Calculated properties

We ran DFT (PBEsol) on CoB2O4 [C2/c] (spins 90° spiral) and found that its magnetic moment per atom is 0.00 μB/atom.
When Mo2Co5Ir [Amm2] is calculated with HSE03, the magnetic moment per atom is 0.82 μB/atom.
When SrPdNi4 [P-6m2] is calculated with DFT (PBEsol), the magnetic moment per atom is 0.34 μB/atom.
When LaFeO3 [P4/mbm] is calculated with r2SCAN+rVV10, the magnetic moment per atom is 0.94 μB/atom. Experimentally, LaFeO3 (orthorhombic perovskite, Pnma) has a saturation moment per atom of 0.0088 μB (single crystal, in a saturating field, weak ferromagnetic moment of canted antiferromagnet, bulk).
When C2H8MnN2O4Te2 [P21/c] (at 8 GPa) is calculated with DD-RSH-CAM, the magnetic moment per atom is 0.26 μB/atom.
When W2CrTe4Se2 [P3m1] (spins alternating (0001) planes) is calculated with hybrid DFT (HSE06), the magnetic moment per atom is 0.00 μB/atom.
We ran DFT (PBEsol) on SrCaFeGeO6 [P42/mmc] and found that its magnetic moment per atom is 0.38 μB/atom.
When Co4Rh5Zn [P4/mmm] is calculated with DFT (LDA), the magnetic moment per atom is 0.83 μB/atom.
When rosiaite-type MnSb2O6 is calculated with hybrid DFT (HSE06), the magnetic moment per atom is 0.56 μB/atom. Experiment gives it a saturation moment per atom of 0.5444 μB (powder, in a saturating field, 2.4 K, pulsed-field magnetisation up to 25 T).
When Fe5GaIn2 [P4/mmm] (at 5 GPa) is calculated with DFT (PBEsol), the magnetic moment per atom is 1.27 μB/atom.
When K4NiO4 [C2/m] (spins ferromagnetic) is calculated with rev-vdW-DF2, the magnetic moment per atom is 0.22 μB/atom.
When Fe5RuPd4 [Cmmm] (-3% biaxial strain in the (100) plane) is calculated with v2-sregTM, the magnetic moment per atom is 1.54 μB/atom.
When Rb2MnBr4 [I4/mmm] is calculated with DFT (PBEsol) (remark: not the ground state), the magnetic moment per atom is 0.71 μB/atom.
We ran DFT (LDA) on CoCu3 [Cmcm] (spins parallel) (remark: doubtful) and found that its magnetic moment per atom is 0.33 μB/atom.
When Co5NiCu4 [P3m1] is calculated with v2-sregTM, the magnetic moment per atom is 0.87 μB/atom.
When Co3PdPt2 [Amm2] (on the lattice of Co3PdNi2) is calculated with hybrid DFT (HSE06), the magnetic moment per atom is 1.16 μB/atom.
We ran BEEF-vdW on Ca2MnBr6 [R-3] and found that its magnetic moment per atom is 0.56 μB/atom.
We ran DFT (r2SCAN) on Cu4P2O9 [Pnma] (on the lattice of Ni4P2O9) and found that its magnetic moment per atom is 0.27 μB/atom.
We ran DFT (LDA) on Co6SiSb [P4/mmm] and found that its magnetic moment per atom is 0.18 μB/atom.
When Cu3GeO4 [I-42m] is calculated with DFT (r2SCAN), the magnetic moment per atom is 0.13 μB/atom.
We ran DFT (PBEsol) on CaMgCo2Si2 [P-3m1] and found that its magnetic moment per atom is 0.09 μB/atom.
We ran PBEsol+SOC on CoNiAl2 [Fm-3m] and found that its magnetic moment per atom is 0.10 μB/atom.
We ran DFT (PBEsol) on Ni4Cu3 [I4/mmm] (on the lattice of Zn4Cu3) and found that its magnetic moment per atom is 0.27 μB/atom.
When UFeGa [P-62m] (+2.4% uniaxial strain along [0001]) is calculated with DFT (r2SCAN) (remark: doubtful), the magnetic moment per atom is 0.20 μB/atom.
We ran HSE12s on LiNi2 [Imma] and found that its magnetic moment per atom is 0.63 μB/atom.
We ran DFT (PBEsol) on MnAu2Sn [Fm-3m] (+1.5% uniaxial strain along [111]) and found that its magnetic moment per atom is 1.04 μB/atom.
We ran DFT (PBEsol) on CrPt3 [P63/mmc] and found that its magnetic moment per atom is 0.58 μB/atom. When Cr0.25Pt0.75 (Pm-3m) is measured, the saturation moment per atom is 0.63 μB (spontaneous magnetization).
When SrEu4Mg [P4/mmm] is calculated with hybrid DFT (HSE06), the magnetic moment per atom is 5.03 μB/atom.
When Ti4CoHg3 [P4/mmm] is calculated with DFT (r2SCAN), the magnetic moment per atom is 0.65 μB/atom.
We ran DFT (PBEsol) on UFe2P2 [P4/nmm] (+1% biaxial strain in the (001) plane) and found that its magnetic moment per atom is 0.05 μB/atom.
When paramontroseite VO2 (+2% uniaxial strain along [001]) is calculated with PBEsol+SOC, the magnetic moment per atom is 0.33 μB/atom.
When OsTlCl6 [R-3m] is calculated with DFT (r2SCAN), the magnetic moment per atom is 0.00 μB/atom.